Simulation summary

TiSi3C4 (P3m1), +0.8% uniaxial strain along [0001]; DFT-HSE06; theoretical min. direct gap 2.126 eV
Al2BaO4 (Ama2); DFT (LDA); theoretical min. direct gap 3.818 eV [measured: Al2BaO4 (P63): optical gap 6.5 eV (roughly, at 10 K, by ultraviolet excitation spectroscopy, on a powder)]
MgS2 (Pa-3), ε_biax = -2% in the (001) plane; DFT (LDA); theoretical min. direct gap 2.372 eV
LiCa4B3N6 (Im-3m); DFT (LDA); theoretical min. direct gap 3.183 eV